compound & space group & method & remark & maximum zone-center phonon frequency (no LO-TO splitting) [cm^-1] & measured \\
\hline
Pb2SnF6 & Pcc2 & r2SCAN+rVV10 & without LO-TO splitting & 439 & - \\
RbTaOCl4 & Pmn21 & r2SCAN+rVV10 & without LO-TO splitting & 596 & - \\
HfS2 (hafnium(IV) sulfide) & Pnma & r2SCAN+rVV10 & without LO-TO splitting & 406 & HfS2 (P-3m1): highest zone-centre phonon 336 cm⁻¹ (single crystal, Raman scattering) \\
LiCaSb & P63mc & r2SCAN & without LO-TO splitting & 397 & - \\
NaGeTaO5 & C2/c & r2SCAN+rVV10 & without LO-TO splitting & 962 & - \\
Na3AuSe2 & R-3c & r2SCAN+rVV10 & without LO-TO splitting & 249 & - \\
RbTaO3 & Pm-3m & r2SCAN & without LO-TO splitting & 485 & - \\
WTe2 & R3m & HSE06+D3 & without LO-TO splitting & 259 & - \\
cubic perovskite caesium calcium fluoride & Pm-3m & HSE06 & without LO-TO splitting & 345 & - \\
TeCl & C2/m & r2SCAN+rVV10 & without LO-TO splitting & 299 & - \\
SrB2O4 (strontium metaborate) & R-3 & r2SCAN+rVV10 & without LO-TO splitting & 1573 & - \\
Rb2GeBr4 & I4/mmm & r2SCAN+rVV10 & without LO-TO splitting & 130 & - \\
Y2O2(SO4) (yttrium oxysulphate) & C2/c & r2SCAN & without LO-TO splitting & 1178 & - \\
RuAsP & Pmn2_1 & r2SCAN+rVV10 & without LO-TO splitting & 458 & - \\
Sr(SCN)2 (strontium thiocyanate) & C2/m & r2SCAN+rVV10 & without LO-TO splitting & 2106 & - \\
NaAlSi3O8 & Pc & r2SCAN & without LO-TO splitting & 1172 & - \\
BaHgO2 & P63/mmc & HSE06 & without LO-TO splitting & 727 & - \\
Th(UO2)6(SO4)8 & Fm-3 & r2SCAN & without LO-TO splitting & 1263 & - \\
Na2CdSnTe4 & I-42m & r2SCAN+rVV10 & without LO-TO splitting & 197 & - \\
TlCl & Pm-3m & r2SCAN & without LO-TO splitting & 46 & zone-centre TO phonon 7.5 meV (CsCl type, 4 K) \\
Ca4N2IBr & R-3m & r2SCAN & without LO-TO splitting & 485 & - \\
Li2TiS3 & C2/c & r2SCAN & without LO-TO splitting & 392 & - \\
RbPd2Se3 & R-3m & r2SCAN+rVV10 & without LO-TO splitting & 244 & - \\
Rb2CuRhBr6 & P-3m1 & r2SCAN+rVV10 & without LO-TO splitting & 237 & - \\